Simulation summary

Formula & Symmetry & System & Functional & Result & measured \\
\hline
Li3WCo4O8 & C2/m & - & PBE+U & lattice parameter a 10.30 Å; b 6.117 Å; lattice parameter c 6.159 Å; conventional unit-cell parameter β 126.2 ° & - \\
Ho$_2$FeGa$_8$ & P4/mmm & - & DFT-PBE & lattice parameter a 4.231 Å; lattice parameter c 11.16 Å & - \\
KScO$_2$ & R$\bar{3}$m & - & DFT-PBEsol & lattice parameter a 3.206 Å; lattice parameter c 18.20 Å; crystallographic density D$_x$ 3.568 g/cm3; mean nearest-neighbour distance 2.281 Å; shortest O nearest-neighbour distance 2.145 Å; longest center-to-vertex distance in the O coordination polyhedron 2.145 Å & a = 3.22, c = 18.3 Å (α-NaFeO2 type, powder), density 3.46 g/cm³ (α-NaFeO2 type, powder) \\
rhombohedral lanthanum gallate & - & uniaxial [0001] strain of -0.75% & DFT-PBE & lattice parameter a 5.605 Å; lattice parameter c 13.36 Å; crystallographic density D$_x$ 7.035 g/cm3; mean nearest-neighbour distance 2.084 Å; shortest La nearest-neighbour distance 2.414 Å; longest center-to-vertex distance in the La coordination polyhedron 2.414 Å & unstrained LaGaO3 (high-temperature, LaAlO3 type, R-3c): a = 5.579, c = 13.54 Å (high-temperature phase, hexagonal axes); unstrained LaGaO3 (perovskite, Pnma): density 7.208 g/cm³ (from unit-cell volume) \\
GaAlNSb & R3m & pressurized to 2 GPa & PBE+D3(BJ) & lattice parameter a 3.118 Å; lattice parameter c 24.67 Å; crystallographic density D$_x$ 5.577 g/cm3; mean nearest-neighbour distance 2.106 Å; shortest Sb nearest-neighbour distance 2.705 Å; longest center-to-vertex distance in the Sb coordination polyhedron 2.705 Å & - \\
PbSn4Se5 & I4/mmm & +0.8% biaxial strain in the (001) plane & DFT-PBEsol & lattice parameter a 4.260 Å; lattice parameter c 29.86 Å; crystallographic density D$_x$ 6.599 g/cm3; mean nearest-neighbour distance 2.965 Å; shortest Sn nearest-neighbour distance 2.946 Å; longest center-to-vertex distance in the Sn coordination polyhedron 3.013 Å & - \\
ordered Zn$_{0.5}$Cd$_{0.5}$ & Pm$\bar{3}$m & pressurized to 1 GPa & DFT-PBE & lattice parameter a 3.374 Å; crystallographic density D$_x$ 7.686 g/cm3; mean nearest-neighbour distance 2.922 Å & - \\
α-quartz SiO2 & P3221 & +1.2% biaxial strain in the (0001) plane & DFT-PBEsol & lattice parameter a 5.018 Å; lattice parameter c 5.445 Å; crystallographic density D$_x$ 2.521 g/cm3; mean nearest-neighbour distance 1.621 Å; shortest O nearest-neighbour distance 1.621 Å; longest center-to-vertex distance in the O coordination polyhedron 1.624 Å & unstrained SiO2 (α-quartz, P3121): a = 4.91, c = 5.4 Å; unstrained SiO2 (β-quartz (low-temperature form, trigonal), P3121): density 2.65 g/cm³ (293 K) \\
W$_2$Mo$_2$S$_7$Se & P3m1 & +2% (0001) biaxial strain & PBE+D3(BJ) & lattice parameter a 3.230 Å; lattice parameter c 24.20 Å; crystallographic density D$_x$ 6.556 g/cm3; mean nearest-neighbour distance 2.428 Å; shortest Se nearest-neighbour distance 2.534 Å; longest center-to-vertex distance in the Se coordination polyhedron 2.534 Å & - \\
MgCdZn$_2$S$_4$ & Pm & +1.5% (001) biaxial strain & DFT-PBE & lattice parameter a 5.697 Å; b 4.027 Å; lattice parameter c 7.899 Å; crystallographic density D$_x$ 3.626 g/cm3; mean nearest-neighbour distance 2.403 Å; shortest Cd nearest-neighbour distance 2.558 Å & - \\
Ti$_2$Ag & I4/mmm & pressurized to 1.5 GPa & DFT-PBEsol & lattice parameter a 2.878 Å; lattice parameter c 11.85 Å; crystallographic density D$_x$ 6.892 g/cm3; mean nearest-neighbour distance 2.797 Å & Ti2Ag (MoSi2 type (C11b), I4/mmm) at ambient pressure: a = 2.95 Å \\
MoSiC2 & P-4m2 & - & DFT-PBEsol & lattice parameter a 3.116 Å; lattice parameter c 4.774 Å; crystallographic density D$_x$ 5.302 g/cm3; mean nearest-neighbour distance 1.934 Å; shortest Mo nearest-neighbour distance 2.026 Å; longest center-to-vertex distance in the Mo coordination polyhedron 2.026 Å & - \\
matlockite-type BaFI & - & uniaxial [110] strain of -0.75% & DFT-PBE & lattice parameter a 4.613 Å; lattice parameter c 8.604 Å; crystallographic density D$_x$ 5.137 g/cm3; mean nearest-neighbour distance 3.002 Å; shortest Ba nearest-neighbour distance 2.704 Å; longest center-to-vertex distance in the Ba coordination polyhedron 2.704 Å & BaFI (P4/nmm): density 5.45 g/cm³ (Eu-doped); unstrained BaFI (PbFCl type, P4/nmm): a = 4.66 Å \\
CuSbBr4 & P2/m & - & DFT (LDA) & lattice parameter a 6.197 Å; b 3.855 Å; lattice parameter c 6.598 Å; crystallographic density D$_x$ 5.328 g/cm3; mean nearest-neighbour distance 2.612 Å; conventional unit-cell parameter β 93.20 ° & - \\
Y$_2$CoZn$_4$Pb$_4$ & Pmm2 & +1% (010) biaxial strain & DFT-PBE & lattice parameter a 4.482 Å; b 4.513 Å; lattice parameter c 12.32 Å; crystallographic density D$_x$ 8.842 g/cm3; mean nearest-neighbour distance 2.903 Å; shortest Pb nearest-neighbour distance 2.711 Å & - \\
Zr$_3$TaC$_4$ & R$\bar{3}$m & - & DFT-PBE & lattice parameter a 3.283 Å; lattice parameter c 32.26 Å; crystallographic density D$_x$ 8.316 g/cm3; mean nearest-neighbour distance 2.306 Å & - \\
ThCr2Si2-type BaPd$_2$As$_2$ & - & - & DFT-r2SCAN & lattice parameter a 4.492 Å; lattice parameter c 10.60 Å; crystallographic density D$_x$ 7.762 g/cm3; mean nearest-neighbour distance 2.752 Å & a = 4.489, c = 10.322 Å (ThCr2Si2-type tetragonal, single crystal, 300 K, powder X-ray diffraction) \\
In$_4$Te$_2$SeS & - & two-dimensional (2D) nanosheet, +0.75% uniaxial strain along the shortest lattice vector & DFT-PBE & lattice parameter a 4.214 Å; b 7.222 Å; mean nearest-neighbour distance 2.728 Å; out-of-plane distance between the outermost atoms 5.502 Å; shortest Se nearest-neighbour distance 2.718 Å; longest center-to-vertex distance in the Se coordination polyhedron 2.723 Å & - \\
wurtzite indium antimonide & - & - & DFT-PBE & lattice parameter a 4.680 Å; lattice parameter c 7.700 Å; crystallographic density D$_x$ 5.380 g/cm3; mean nearest-neighbour distance 2.870 Å & InSb (P63mc): a = 4.571, c = 7.522 Å (nanostructure, X-ray diffraction); InSb (cubic, F-43m): density 5.78 g/cm³ \\
Sn3Ge2SiN8 & C2/m & - & DFT-PBEsol & lattice parameter a 10.44 Å; b 6.039 Å; lattice parameter c 6.093 Å; crystallographic density D$_x$ 6.754 g/cm3; mean nearest-neighbour distance 1.986 Å; conventional unit-cell parameter β 124.8 ° & - \\
B$_2$PAs & Pm & - & DFT-r2SCAN & lattice parameter a 5.708 Å; b 3.295 Å; lattice parameter c 8.071 Å; crystallographic density D$_x$ 4.185 g/cm3; mean nearest-neighbour distance 1.990 Å; conventional unit-cell parameter β 90.01 ° & - \\
Ni3Sn2Sb2 & Cm & +1.5% biaxial strain in the (001) plane & DFT-PBEsol & lattice parameter a 12.30 Å; b 4.091 Å; lattice parameter c 5.183 Å; crystallographic density D$_x$ 8.630 g/cm3; mean nearest-neighbour distance 2.583 Å; shortest Ni nearest-neighbour distance 2.526 Å & - \\
Hg$_2$Zn$_3$SeTe$_4$ & Imm2 & -3% (001) biaxial strain & DFT (LDA) & lattice parameter a 4.176 Å; b 4.193 Å; lattice parameter c 31.70 Å; crystallographic density D$_x$ 7.101 g/cm3; mean nearest-neighbour distance 2.595 Å; shortest Zn nearest-neighbour distance 2.448 Å & - \\
ordered Hg$_{0.25}$Zn$_{0.75}$S & P$\bar{4}$m2 & +2.4% (001) biaxial strain & DFT-PBEsol & lattice parameter a 3.949 Å; lattice parameter c 10.74 Å; crystallographic density D$_x$ 5.206 g/cm3; mean nearest-neighbour distance 2.365 Å; shortest S nearest-neighbour distance 2.338 Å; longest center-to-vertex distance in the S coordination polyhedron 2.529 Å & - \\